Calculations on rutile MgF2 [P42/mnm] (on the r2SCAN structure) with HSE06 hybrid DFT (remark: on the structure from r²SCAN, of the electrons alone, at long wavelengths) yield a RI of 1.38 and an optical birefringence of 0.0122. In experiments on MgF2 (P42/mnm), the refractive index is 1.378 (at 1000 nm, Kodak Irtran 1) and the size of the birefringence is 0.012 (single crystal, green light, optically positive).
Calculations on InI [Cmcm] with HSE06+D3 (remark: of the electrons alone, at long wavelengths) yield a RI of 3.08 and an optical birefringence of 0.329.
With PBE+D3, we obtain for geikielite (MgTiO3) [R-3] (remark: of the electrons alone, at long wavelengths) a RI of 2.17 and an optical birefringence of 0.297. Experiment gives it a refractive index of 2.19 (geikielite (hexagonal), mean index).
Calculations on orthorhombic Na2W2O7 [Cmce] (r2SCAN-D4 optimized structure) with r2SCAN meta-GGA (remark: of the electrons alone, at long wavelengths) yield a RI of 1.77 and an optical birefringence of 0.200.
With PBEsol+U, we obtain for cubic EuF2 (remark: of the electrons alone, at long wavelengths, on the crystal relaxed again in that, with a U of 8.8 eV on Eu) a RI of 1.59 and an optical birefringence of 0.000. In the lab, it shows a refractive index of 1.555 (fluorite).
Calculations on alpha-Bi2Mo3O12 with HSEsol (remark: of the electrons alone, at long wavelengths) yield a RI of 2.18 and an optical birefringence of 0.124.
With r2SCAN with independent particles and HSE06's gap, at long wavelengths, we obtain for cubic diamond (C) (single point on the r2SCAN geometry) a RI of 2.30 and an optical birefringence of 0.000. In experiments on it, the refractive index is 2.41 (diamond, average index). In experiments on C (graphite, P63/mmc), the size of the birefringence is 0.5 (single crystal).
Calculations on sylvite (KCl) (structure relaxed with r2SCAN+rVV10) with r2SCAN+rVV10 with independent particles and HSE06's gap, at long wavelengths yield a RI of 1.54 and an optical birefringence of 0.000. Measurements on it find a refractive index of 1.454 (at 10600 nm).
With GGA-PBE, we obtain for NaCl-type SrSe (remark: of the electrons alone, at long wavelengths) a RI of 2.27 and an optical birefringence of 0.000. In the lab, it shows a refractive index of 2.22 (at 589 nm).
With r2SCAN meta-GGA, we obtain for cubic Sr2AlNbO6 [Fm-3m] (remark: of the electrons alone, at long wavelengths) a RI of 2.05.
Calculations on CaNb2O6 [Pbcn] (on the r2SCAN structure) with r2SCAN with independent particles and HSE06's gap, at 589 nm yield a RI of 2.15 and an optical birefringence of 0.0763. In experiments on CaNb2O6 (Pbcn), the refractive index is 2.07 (fersmite, single crystal, least principal value).
Calculations on monoclinic CaCuP2O7 [P21/c] (structure relaxed with r2SCAN+rVV10) with HSE06 hybrid DFT (remark: on the structure from r²SCAN+rVV10, of the electrons alone, at long wavelengths) yield a RI of 1.69 and an optical birefringence of 0.0586.
With r2SCAN meta-GGA, we obtain for BIBO (BiB3O6) (structure relaxed with r2SCAN+rVV10) (remark: of the electrons alone, at long wavelengths) a RI of 1.86 and an optical birefringence of 0.162. As measured, it has a refractive index of 1.7854 (single crystal, middle principal value).
With HSE06 hybrid DFT, we obtain for dysprosium gallium garnet (Dy3Ga5O12) (remark: of the electrons alone, at long wavelengths) a RI of 1.92 and an optical birefringence of 0.000.
With revPBE, we obtain for alpha-Al2O3 (remark: of the electrons alone, at long wavelengths) a RI of 1.81 and an optical birefringence of 0.00864. Experimentally, it has a refractive index of 1.75 (rhombohedral, 293 K) and a size of the birefringence of 0.008 (corundum, single crystal, visible).
Calculations on perovskite RbMnF3 [Pm-3m] (on the r2SCAN+D3 structure) with HSE06 hybrid DFT (remark: on the structure from r²SCAN+D3, of the electrons alone, at long wavelengths) yield a RI of 1.51 and an optical birefringence of 0.000. As measured, RbMnF3 (Pm-3m) has a refractive index of 1.459.
Calculations on orthorhombic CaTa2O6 (single point on the r2SCAN geometry) with r2SCAN with independent particles and G0W0's gap, at 589 nm yield a RI of 2.08 and an optical birefringence of 0.0860.
Calculations on chalcopyrite ZnSnP2 with HSE06+D3 (remark: of the electrons alone, at long wavelengths) yield a RI of 3.08 and an optical birefringence of 0.00946.
Calculations on trigonal Co4Nb2O9 [P-3c1] with PBE+U (remark: of the electrons alone, at long wavelengths) yield a RI of 2.40 and an optical birefringence of 0.107.
Calculations on beta-CdP2 [P43212] with RPBE (remark: of the electrons alone, at long wavelengths) yield a RI of 3.10 and an optical birefringence of 0.101. Experiment gives it a refractive index of 3.281 (single crystal, at 632.8 nm, along c, 293 K).
With r2SCAN+D3, we obtain for monoclinic Ca2AlTaO6 [P21/c] (remark: of the electrons alone, at long wavelengths) a RI of 2.00 and an optical birefringence of 0.0145.
Calculations on copper metaborate CuB2O4 with GGA-PBEsol (remark: of the electrons alone, at long wavelengths) yield a RI of 2.29 and an optical birefringence of 0.223. Experiment gives CuB2O4 (I-42d) a refractive index of 1.75 (at 589 nm) and a size of the birefringence of 0.0031 (at 800 nm, 293 K, static birefringence at the 1.55 eV probe energy).
Calculations on tetragonal scheelite BiVO4 [I41/a] with revPBE (remark: of the electrons alone, at long wavelengths) yield a RI of 2.62 and an optical birefringence of 0.217. In the lab, BiVO4 (phase not stated) shows a refractive index of 2.45 (at 670 nm, mean index).
With PBE0, we obtain for cubic CdO [Fm-3m] (remark: of the electrons alone, at long wavelengths) a RI of 2.26 and an optical birefringence of 0.000. Experimentally, CdO (Fm-3m) has a refractive index of 2.49 (at 671 nm, lithium light).